* TiCo2Al (space group P4/mmm, No. 123), -4.5% [001] uniaxial strain: DFT (PBE) density of states within about 0.2 eV of the Fermi level 0.547 states/eV per atom, mean Fermi velocity 2.948 10⁵ m/s, spin polarisation near the Fermi level 18.78 %, largest spin moment on one atom 0.492 μB; vs observed: unstrained TiCo2Al (Fm-3m): ordered moment 0.35 μB (for Co)
* HfSnSi2O8 (space group I-4m2, No. 119), -1.5% axial strain along [001] at fixed cross-section: DFT (PBEsol) mean distance to the nearest neighbour 1.713 Å, shortest distance from Sn to its first shell of neighbours 2.102 Å, longest distance from Sn to its first shell of neighbours 2.242 Å